ordered Zn0.5Cd0.5As2 (F222) was studied in HSE06, where its theoretical Eg equals 1.08 eV.

ScInS3 (Cmc2_1) was studied in HSE06+D3, where its theoretical Eg equals 2.82 eV.

Rh2NiAl4 (11-20) (R-3m) (10.3 Å film) was studied in HSE06, where its theoretical Eg equals 0.00 eV.

Within HSE06, a slab model of the (11-20) surface of ordered Ba0.5Sr0.5CuSi (about 8 Å thick, with La for the outermost Ba) is found to have a theoretical Eg of 0.00 eV.

Within HSE06, Mg2In2La2PtLi (P1) is found to have a theoretical Eg of 0.00 eV.

Hf2CN (100) (P4/nmm) (4.8 Å film) was studied in HSE03+SOC, where its theoretical Eg equals 0.00 eV.

Within r2SCAN+D4, Cd2ZnS2Te (100) (Imm2) (8.3 Å film) is found to have a theoretical Eg of 1.88 eV.

Within HSE12s, ZrTaCoSi2 (I-4m2) is found to have a theoretical Eg of 0.00 eV.

FeCo5 (10-10) (P-3m1) (13.6 Å film) was studied in HSE12s, where its theoretical Eg equals 0.00 eV.

Within optPBE-vdW, Mo2Co3Si4 (Imm2) is found to have a theoretical Eg of 0.00 eV.

InLaSe3 (P2_1/m) was studied in r2SCAN, where its theoretical Eg equals 1.24 eV.

Within vdW-DF-C09, RuO2 (001) (C2/m) (10.8 Å film) is found to have a theoretical Eg of 0.00 eV. Experimentally, bulk RuO2 (phase not stated) has a band gap of 0 eV (metallic, no gap).

Within r2SCAN+SOC, ScCuIn (11-20) (P6_3/mmc) (4.5 Å film) is found to have a theoretical Eg of 0.00 eV.

Within PBEsol, BaVNiP2 (100) (I-4m2) (3.9 Å film) (remark: doubtful: the gap is so narrow that the bands may be crossed or inverted) is found to have a theoretical Eg of 0.10 eV.

The (100) surface of TbOCl (P4/nmm) (5.8 Å film) was studied in N12-SX (remark: doubtful), where its theoretical Eg equals 4.86 eV.

GeTe2 (C2/c) was studied in r2SCAN+D3(BJ)-ATM+SOC, where its theoretical Eg equals 0.00 eV. Experimentally, GeTe2 (phase not stated) has an optical gap of 0.84 eV (film, annealed at 60 °C, partly crystallised, Tauc plot).

Sr2GdO4 (010) (Pbam) (5.0 Å film) was studied in HSE06 (remark: doubtful), where its theoretical Eg equals 0.86 eV.

Within r2SCAN, Pt3Ag2 (0001) (R-3m) (11.7 Å film) is found to have a theoretical Eg of 0.00 eV.

Ag2Se (010) (Pnma) (7.2 Å film) was studied in r2SCAN, where its theoretical Eg equals 0.23 eV. Measurements on bulk Ag2Se (P212121) find a band gap of 0.2 eV (polycrystal).

Within LDA, BaRh2Ge2 (I4/mmm) is found to have a theoretical Eg of 0.00 eV.

Na4TlI5 (010) (Immm) (9.9 Å film) was studied in HSE06, where its theoretical Eg equals 4.01 eV.

β-Po was studied in HSE06, where its theoretical Eg equals 0.00 eV. When it is measured, the band gap is 0 eV (β, simple rhombohedral, metallic, no gap).

Within HSE03, the (100) surface of La2NiGaSi2 (Imm2) (6.2 Å film) is found to have a theoretical Eg of 0.00 eV.

Within GAM, the (100) surface of PtCu3 (I4/mmm) (5.6 Å film) is found to have a theoretical Eg of 0.00 eV. Measurements on bulk PtCu3 (disordered fcc (A1), Fm-3m) find a band gap of 0 eV (metallic, no gap).

Within HSE06, TaMoN (101) (P4/nmm) (5.7 Å film) is found to have a theoretical Eg of 0.00 eV.

Within HSE06, the (110) surface of TiIrZnGa (F-43m) (10.8 Å film) is found to have a theoretical Eg of 0.00 eV.

ordered K0.5Na0.5CuTe (11-20) (P-3m1) (4.4 Å film) was studied in HISS, where its theoretical Eg equals 3.13 eV.

Within AM05, TaMoCo5Al (Amm2) is found to have a theoretical Eg of 0.00 eV.

Within r2SCAN+D3(BJ), a nanosheet of ZnB2C8N8 (P-3m1) (2 layers) is found to have a theoretical Eg of 5.23 eV.

The (0001) surface of RuPt2Al4 (R-3m) (13.7 Å film) was studied in HSE12s+SOC, where its theoretical Eg equals 0.00 eV.

The (001) surface of Ta2Ru (I4/mmm) (14.5 Å film) was studied in HSE06, where its theoretical Eg equals 0.00 eV.

Sr2Cu (101) (I4/mcm) (5.1 Å film) was studied in HSE06, where its theoretical Eg equals 0.00 eV.